Calculated properties

Compound & Space group & Case & Method & Remark & Result & measured \\
\hline
FeGdPt & No. 74 & - & GGA-PBE & - & longest Gd–neighbour distance in the first coordination sphere 3.330 Å & - \\
S$_{2}$Se$_{2}$TiZr & No. 156 & - & HSE06 hybrid DFT & doubtful: the step to a band edge, which was taken from another method's bands, may not hold here & theoretical electronic band gap 0.48 eV & - \\
BN$_{2}$Sc & No. 156 & - & GGA-PBEsol & without LO-TO splitting & highest Γ-point phonon frequency 1064 cm⁻¹ & - \\
ordered Hg$_{0.75}$Zn$_{0.25}$Te & No. 115 & biaxially strained by +1.2% in the (001) plane & HSE06 hybrid DFT & - & theoretical E$_{g}$^dir 0.259 eV & - \\
AlGa$_{2}$In$_{3}$N$_{6}$ & No. 156 & - & r2SCAN meta-GGA & - & elastic stiffness coefficient c$_{13}$ 98.55 GPa; elastic stiffness coefficient c$_{33}$ 326.8 GPa; elastic stiffness coefficient c$_{44}$ 60.33 GPa; Poisson's ratio ν$_{H}$ in the Hill approximation 0.301; H$_{V}$ (empirical estimate) 11.28 GPa; longitudinal wave velocity of the polycrystalline aggregate 6.511 km s⁻¹ & - \\
chalcopyrite MgP$_{2}$Si & - & ε_[001] = -0.8%, uniaxial & GGA-PBE & - & V/N 21.2 Å³/atom & unstrained MgP2Si (I-42d): volume = 20.65 Å³/atom (diffraction) \\
Ni2BiBr & P-4m2 & - & PET-OMat-S (machine-learned potential) & - & lowest optical phonon frequency at Γ (imaginary shown as negative) 60.25 cm⁻¹ & - \\
SeSn$_{3}$Te$_{2}$ & No. 164 & (0001) plane strained biaxially by +2.4%, remaining dimensions unchanged & GGA-PBEsol & without LO-TO splitting & highest Γ-point phonon frequency 133 cm⁻¹ & - \\